First-principles data

InGaPAs (space group #25)
functional: PW91
remark: without LO-TO splitting
highest Γ-point phonon frequency: 312 cm^-1

Mg3Sb2P4 (space group #215), +1.2% biaxial strain in the (001) plane
functional: r2SCAN
remark: without LO-TO splitting
highest Γ-point phonon frequency: 314 cm^-1

alpha-quartz silica (space group #154), +1% biaxial strain in the (0001) plane
functional: PBEsol
remark: without LO-TO splitting
highest Γ-point phonon frequency: 1143 cm^-1
experimental value: unstrained SiO2 (P3221): highest zone-centre phonon 1157 cm⁻¹ (1.5 K, infrared reflectivity fit)

CuSbF2Cl2 (space group #31)
functional: SevenNet-l3i5+D3(BJ) (machine-learned potential)
remark: without LO-TO splitting
highest Γ-point phonon frequency: 483 cm^-1

Ta4GeC3 (space group #215), +1.5% uniaxial strain along [001]
functional: r2SCAN
remark: without LO-TO splitting
highest Γ-point phonon frequency: 668 cm^-1

MoSSe, 2D sheet, +3.6% uniaxial strain along a shortest lattice vector
functional: PBE
remark: without LO-TO splitting
highest Γ-point phonon frequency: 423 cm^-1

anatase HfO2 (space group I41/amd), -1% biaxial strain in the (001) plane
functional: vdW-DF
remark: without LO-TO splitting
highest Γ-point phonon frequency: 661 cm^-1
experimental value: unstrained HfO2 (P21/c): highest zone-centre phonon 773 cm⁻¹ (Raman scattering)

rutile tin dioxide (space group #136)
functional: MS2
remark: without LO-TO splitting
highest Γ-point phonon frequency: 761 cm^-1
experimental value: highest zone-centre phonon 776 cm⁻¹ (rutile, single crystal, B2g, Raman)